Simulation summary

AlNa3Se3 (P2_1/c) by r²SCAN+rVV10 -> V/N 24.6 Å³/atom; vs experiment: volume 25.46 Å³/atom (diffraction)
Cr3Al (P4/mmm) by DFT (r2SCAN) -> V/N 13.3 Å³/atom
O5SV (P4/nmm) by hybrid DFT (HSE06) -> V/N 12.1 Å³/atom; vs experiment: O5SV (Pnma): volume 11.72 Å³/atom (diffraction)
K2ZnSnSe4 (I-42m) by DFT (r2SCAN) -> V/N 27.5 Å³/atom
Co3Mn5 (Cmmm) by r²SCAN+rVV10 -> V/N 12.1 Å³/atom
IrNiSb6 (C2/m) by r²SCAN+rVV10 -> V/N 24.6 Å³/atom
Te2Zr3 (I4/mmm) by r²SCAN+rVV10 -> V/N 25.7 Å³/atom
Mg3O4Zn (Pm-3m) by DFT (r2SCAN) -> V/N 9.4 Å³/atom
Co20Al3B6 (Fm-3m) by DFT (PBEsol) -> V/N 9.5 Å³/atom
Sc2ZrO5 (Pnma) by DFT (r2SCAN) -> V/N 13.4 Å³/atom
BNZr4 (Imma) by DFT (PBEsol) -> V/N 17.1 Å³/atom
Ga2Zr5N3 (R-3m) by DFT (r2SCAN) -> V/N 15.3 Å³/atom